Crystal, Symmetry, System, Functional, Remark, Result, experiment
NiPd2Co, "I4/mmm, no. 139", -, r2SCAN, doubtful: it relaxed to a cell whose proportions differ from the given one's by over 8%, volume 13.2 Å³/atom, -
CsCl-type barium sulfide, -, 1.5 GPa, MACE-MPA-0 (machine-learned potential), -, volume 27.9 Å³/atom, BaS (Fm-3m) at ambient pressure: volume 32.58 Å³/atom (diffraction)
ScO2, C2/m, -, vdW-DF2, -, energy of formation -3.25 eV/atom, -
Mg2ZrTaN4, Imma, Imma order with 62% unlike pairs, HSE06, -, density of states within about 0.4 eV of the Fermi level 0.119 states/eV per atom, -
CdSe (cadmium selenide), "P42/mnm, no. 136", -, HSE06, -, calculated smallest direct gap 1.666 eV, "CdSe (α, P63mc): band gap 1.74 eV (298 K)"
Bi2PS, "R-3m, no. 166", -, N12, -, energy of formation 0.00 eV/atom, -
SrTi2HfO6, P-6m2, on the lattice of SrAl2HfO6, PBEsol, -, mean distance to the nearest neighbour 2.040 Å; mean distance from the Ti site to its 6 nearest neighbours 2.170 Å, -
Pd3PtTe6, "R3m, no. 160", -, PBEsol, doubtful, energy of formation -0.35 eV/atom, -
Cu4P3S4, P-1, -2.4% biaxial strain in the (001) plane, HSE06, -, calculated smallest direct gap 2.275 eV, -
CrWRh10, Cm, on the lattice of CrWCo10, PBEsol, -, calculated band gap 0.00 eV, -
AgGaSe2, P3m1, -, r2SCAN, -, energy of formation -0.38 eV/atom, "AgGaSe2 (I-42d): formation enthalpy -239.4 kJ/mol (298 K, EMF)"
PdHF6, "C2/m, no. 12", biaxially strained by +0.75% in the (001) plane, r2SCAN+D3(BJ), "doubtful: the average over energy may be far from the value at the Fermi level itself, and can even change the other way", density of states within about 0.2 eV of the Fermi level 0.663 states/eV per atom, -
Ir5Ni, Cmmm, -, LDA, -, density of states within about 0.2 eV of the Fermi level 1.261 states/eV per atom, -
TiTaIrNi5, Pmm2, -, HSE06, -, volume 12.2 Å³/atom, -
Ba2RuFeO6, Fm-3m, -, LDA, -, calculated band gap 0.00 eV, -
Ag7Bi3, "C2/m, no. 12", -, vdW-DF2, doubtful: it includes the strain energy of another functional's geometry, energy of formation 0.22 eV/atom, -
ScTi4In5, P4/mmm, -, r2SCAN, doubtful: it includes the strain energy of another functional's geometry, energy of formation -0.32 eV/atom, -
ZrAgGe, P4/nmm, -, MACE-MPA-0 (machine-learned potential), -, energy of formation -0.49 eV/atom, -
CoPt3Al12, P4/mmm, -, TM, doubtful: it includes the strain energy of another functional's geometry, energy of formation -0.38 eV/atom, -
CsRbBa2P2, P-4m2, -, RPA@r2SCAN, -, energy of formation -0.72 eV/atom, -
CuAgMgSiSe2Te2, C2, -, PBEsol, -, calculated smallest direct gap 0.448 eV, -
CrIr5, P-62m, -, r2SCAN, -, density of states within about 0.2 eV of the Fermi level 0.803 states/eV per atom, -
PtMo2Se2Te4, P-6m2, +2% biaxial strain in the (0001) plane, HSE06, -, calculated band gap 0.00 eV, -
CS2, P42/mnm, at 3 GPa, rVV10, -, calculated smallest direct gap 2.263 eV, -
MgZn3Se4, P-43m, on the lattice of MgZn3Po4, PBEsol, -, mean electron mass 0.05 m_e, -
SnS (tin monosulfide), "P21/m, no. 11", biaxially strained by +1% in the (001) plane, r2SCAN+rVV10, -, volume 24.6 Å³/atom, unstrained SnS (Pnma): volume 24.31 Å³/atom (diffraction)
Mg4Zn3CdSe8, "C2, no. 5", uniaxial strain ε = +3% along [001], HSE06, -, lattice constant a 8.320 Å; lattice constant b 11.50 Å; lattice constant c 8.570 Å; density 4.203 g/cm³; mean distance to the nearest neighbour 2.513 Å; shortest distance from Se to its first shell of neighbours 2.466 Å, -
cubic barium titanate, -, "[001], [110] shear strain component = +4.5%", PBEsol, -, energy relative to the unstrained cell 9.918 meV/atom; shear stress 5.640 GPa, -
ZrS3, P21/m, -0.75% uniaxial strain along [001], r2SCAN+D3(BJ), -, volume 20.7 Å³/atom, -
DySnO, "P4/nmm, no. 129", -, PBEsol+U, not the ground state, density of states within about 0.2 eV of the Fermi level 0.205 states/eV per atom; spin polarisation near the Fermi level -2.14 %; largest spin moment on one atom 4.938 μB, -
Na2Se (sodium selenide), "Pn-3m, no. 224", at the lattice parameters of Ag2Se, PBEsol, -, mean electron mass 0.24 m_e, -
V2MoSe6, "P-1, no. 2", C2/m-type ordering, rVV10, -, density of states within about 0.4 eV of the Fermi level 0.492 states/eV per atom, -